DFT results

Crystal	Symmetry	Theory	Result	measured
sodium sulfocyanate (NaSCN)	Pnma, #62	PBE	atomic volume 20.0 Å³/atom	volume = 19.36 Å³/atom (diffraction)
CsAlS2	P-43m	r2SCAN	atomic volume 37.4 Å³/atom	-
LiLuSn	F-43m, #216	r2SCAN	calculated smallest direct band-gap energy E_g,dir 1.10 eV	-
KCu2Mo2Cl9	R32, #155	r2SCAN	atomic volume 25.9 Å³/atom	-
MgAu2O4	I4_1/a, #88	r2SCAN+rVV10	atomic volume 15.7 Å³/atom	-
Na3TaS4	I-43m	HSE06	calculated band gap E_g 3.11 eV	-
SiH2Cl2	Cmcm, #63	r2SCAN+D4	calculated smallest direct band-gap energy E_g,dir 6.12 eV	-
InSbF6	R-3, #148	r2SCAN+rVV10	atomic volume 15.3 Å³/atom	-
GdPtAu	Pnma	r2SCAN	E_f -1.00 eV per atom	-
Lu6MoSb2	P-62m	r2SCAN	E_f -0.60 eV per atom	-
CsCdP	P4/nmm	PBE	E_f -0.35 eV per atom	-
CsVBr3	P6_3/mmc, #194	HSE06	atomic volume 33.4 Å³/atom	volume = 31.36 Å³/atom (diffraction)